Calculated properties

Compound; Symmetry; Case; observed; Method; Result
InGa2As2Bi; P3m1; -; -; PBEsol+D3(BJ); volume 26.5 A^3/atom
YAuSb2; P4/nmm; -; -; DFT-PBEsol; "D_calc 9.445 g/cm^3; mean nearest-neighbour (NN) spacing 2.983 Å; lattice parameter a 4.358 Å; lattice constant c 9.802 Å; average Y-site bond length (12 nearest neighbors) 3.235 Å"
CdZnO2; P3m1; -; -; DFT-r2SCAN; electron band mass 0.10 m0
CdMnCl4; -; 2D sheet, -1% in-plane uniaxial strain perpendicular to the shortest lattice vector; -; DFT-HSE06; maximum local spin moment 4.569 μB
rhodium monotelluride (RhTe); F-43m; -; RhTe (P63/mmc): volume 19.51 Å³/atom (diffraction); DFT-r2SCAN; volume 25.2 A^3/atom
Cu6PbGa; Pmm2; -; -; DFT-PBEsol; volume 13.5 A^3/atom
Sn4Ge7Si; P3m1; -0.8% biaxial strain in the (0001) plane; -; DFT (LDA); "near-Fermi-level density of states (DOS, window half-width ≈ 0.4 eV) 0.149 states/eV per atom; average in-plane normal stress (+ tensile, − compressive) -1.119 GPa"
Nb4BPS2; P-3m1; -; -; DFT-PBE; calculated band gap E_g 0.00 eV
TiSSe; -; sheet, on the lattice of MoSSe; -; DFT-r2SCAN; "mean nearest-neighbour (NN) spacing 2.428 Å; thickness d from the bottommost to the topmost atom 3.373 Å; average Ti-site bond length (6 nearest neighbors) 2.461 Å"
orthorhombic barium titanate; -; -1.6% equibiaxial strain in (001); unstrained BaTiO3 (Amm2): volume 12.85 Å³/atom (diffraction); DFT-PBEsol; volume 12.6 A^3/atom
Pb3SnO; Pm-3m; -; -; optB88-vdW; K_0 53 GPa
AgInTe2; P-4m2; -; AgInTe2 (I-42d): formation enthalpy -0.3187 eV/atom; DFT-r2SCAN; heat of formation -0.37 eV atom⁻¹
Ta3CN2; P-6m2; -; -; DFT-PBE; near-Fermi-level density of states (DOS, window half-width ≈ 0.4 eV) 0.362 states/eV per atom
rhodium aluminide (RhAl); P3m1; -; -; DFT-PBEsol; "near-Fermi-level density of states (DOS, window half-width ≈ 0.2 eV) 0.697 states/eV per atom; mean Fermi velocity ⟨v_F⟩ 4.704 10⁵ m/s"
MnFeBr4; -; 2D sheet, +4% in-plane uniaxial strain perpendicular to the shortest lattice vector; -; DFT-PBEsol; total magnetic moment per atom 1.50 μ_B/atom
ZrTiN2; P4/mmm; at 1.5 GPa; -; PET-OMAD-S (machine-learned potential); volume 10.6 A^3/atom
HfNi2Si2; I4/mmm; -; -; PET-OMat-S (machine-learned potential); volume 13.5 A^3/atom
InGa2P3; P3m1; -2% uniaxial deformation along [0001]; -; DFT-PBEsol; volume 21.6 A^3/atom
HfSnSe2S2; -; 2D sheet, -1.6% in-plane uniaxial strain perpendicular to the shortest lattice vector; -; PET-OMat-S+D3(BJ) (machine-learned potential); "E_strained − E_unstrained 1.781 meV atom⁻¹; 2D uniaxial stress σ (positive in tension) -0.897 N/m"
Ge6SSe3Te2; Cm; -; -; DFT-r2SCAN; wavenumber of the lowest-lying optical phonon at the Brillouin zone centre (negative if imaginary) 35.47 cm-1
Zn3Bi2S2Cl8; C2/m; -; -; HSE06@PBE; calculated direct band gap 3.846 eV
GeSiO4; C2; -1% equibiaxial strain in (001); -; PET-MAD-S 1.6 (machine-learned potential); volume 15.1 A^3/atom
CdZnTe2; R3m; +2% biaxial (0001) strain at constant perpendicular cell length; -; GLLB-SC; calculated direct band gap 1.100 eV
Pt3Se4Te2; -; 2D sheet, in-plane ε_xx = ε_yy = +2%; -; DFT-PBE; near-Fermi-level density of states (DOS, window half-width ≈ 0.2 eV) 0.281 states/eV per atom